DFT results

According to revPBE, monoclinic In4TeSe2S [Cm] has a formation energy from the elements of -0.46 eV/atom. According to PBE, Co3NiSn2 [Amm2] (remark: doubtful: it includes the strain energy of another functional's geometry) has a formation energy from the elements of 0.12 eV/atom. At the PBE level, tetragonal Sc3Al2N5 [I4/mmm] shows a formation energy from the elements of -1.53 eV/atom. At the PBE+D3 level, orthorhombic Ag2GeO3 [Cmc2_1] (remark: doubtful: it includes the strain energy of another functional's geometry) shows a formation energy from the elements of -0.83 eV/atom. According to SevenNet-0 (machine-learned potential), trigonal MoWSe2Te2 [P3m1] (remark: doubtful: it includes the strain energy of another functional's geometry) has a formation energy from the elements of -0.43 eV/atom. At the PBEsol level, PbGe2SiO8 [Pmmm] shows a formation energy from the elements of -1.60 eV/atom. At the r2SCAN level, double perovskite Ba2LuSbO6 shows a formation energy from the elements of -2.96 eV/atom. According to PBEsol, SnGeTe2 [P4/mmm] has a formation energy from the elements of -0.16 eV/atom. At the PBE+D3(BJ) level, Sb8Te9 [R-3m] shows a formation energy from the elements of -0.11 eV/atom. According to PET-OMat-S (machine-learned potential), monoclinic Co4B3 [C2/c] has a formation energy from the elements of -0.27 eV/atom. According to LAK, rocksalt RbCl [Fm-3m] has a formation energy from the elements of -2.30 eV/atom. In experiments on RbCl (Fm-3m), the formation enthalpy is -430.5 kJ/mol (298 K, thermochemical table). According to r2SCAN, cubic RuPd [Pm-3m] has a formation energy from the elements of 0.54 eV/atom.